Calculations on monoclinic KClO3 [P21/m] with revPBE+D3 yield a theoretical least direct gap of 5.44 eV. When KClO3 (P21/m) is measured, the band gap is 8.0 eV (reflection and photoemission yield spectra). Calculations on wurtzite-stannite copper cadmium germanium sulfide (structure from r2SCAN relaxation) with CAM-B3LYP yield a theoretical least direct gap of 4.36 eV. When Cu2CdGeS4 (Pmn21) is measured, the band gap is 2.05 eV (orthorhombic wurtzite-like, quoted from earlier experiment). Calculations on B1 lithium chloride with AM05 yield a volume of 16.8 Å³/atom. In experiments on LiCl (Fm-3m), the volume is 17.00 Å³/atom (diffraction). With PBE+U, we obtain for layered lithium cobalt oxide a lattice constant a of 2.841 Å and a lattice constant c of 14.136 Å. In the lab, LiCoO2 (R-3m) shows a = 2.816, c = 14.05 Å (layered α-NaFeO2 type (HT), powder, hydrothermally synthesised, XRD). With r2SCAN+D4, we obtain for GdRh [Pm-3m] a longitudinal speed of sound of 3.83 km/s, a transverse speed of sound of 1.76 km/s and a Debye temperature of 217 K. Measurements on it find a Debye temperature of 198 K (CsCl type, polycrystal, calorimetric, heat pulse calorimetry). Calculations on chalcopyrite copper aluminum disulfide with BEEF-vdW yield a formation energy of -0.84 eV/atom. Calculations on zircon terbium vanadate with LAK yield a bulk modulus of 142 GPa. As measured, it has a bulk modulus of 122 GPa (zircon, powder, 300 K, high-pressure synchrotron XRD). Calculations on rock-salt CsF [Fm-3m] (on the r2SCAN structure) with LC-ωPBE yield a theoretical least direct gap of 12.98 eV. With revPBE, we obtain for SrMgF4 (strontium magnesium fluoride) [P2_1] a lattice constant a of 7.843 Å, a lattice constant b of 17.251 Å, a lattice constant c of 7.997 Å and a cell angle β of 104.74 degrees. Calculations on PbVO3Cl [Pnma] with r2SCAN0 yield a theoretical least direct gap of 4.43 eV. In experiments on PbVO3Cl (Pnma), the band gap is 2.25 eV (powder, diffuse reflectance). Calculations on KGaSnSe4 [I222] (based on the r²SCAN-rVV10 crystal structure) with CAM-B3LYP yield a theoretical least direct gap of 5.37 eV. Measurements on KGaSnSe4 (γ, cubic, Pa-3) find a band gap of 2.1 eV. With vdW-DF3-opt2, we obtain for Bi2ZnB2O7 (bismuth zinc oxyborate) [Pba2] a volume of 12.2 Å³/atom. Measurements on Bi2ZnB2O7 (Pba2) find a volume of 12.13 Å³/atom (293 K, diffraction). Calculations on rutile MnF2 [P42/mnm] with PBE0 yield a highest phonon at Γ with LO-TO splitting of 486 cm⁻¹. Calculations on forsterite (magnesium orthosilicate) [Pnma] with BLYP yield a volume of 10.9 Å³/atom. When Mg2SiO4 (Pnma) is measured, the volume is 10.31 Å³/atom (77 K, diffraction). With SCAN, we obtain for Nb2AlC MAX phase [P63/mmc] a longitudinal speed of sound of 7.33 km/s, a transverse speed of sound of 4.31 km/s and a Debye temperature of 582 K. In the lab, Nb2AlC (P63/mmc) shows a longitudinal speed of sound of 7.12 km/s (by ultrasonic pulse echo, on a polycrystal), a transverse speed of sound of 4.306 km/s (polycrystal, ultrasonic speeds of sound) and a Debye temperature of 540 K (211 MAX phase, calorimetric). With HSE06+D3, we obtain for NaCl-type cesium hydride an isotropic shear modulus of 7.92 GPa, an isotropic Young's modulus of 19.2 GPa, an isotropic Poisson's ratio of 0.210, an elastic constant C11 of 30.4 GPa, an elastic constant C12 of 1.4 GPa and an elastic constant C13 of 1.4 GPa.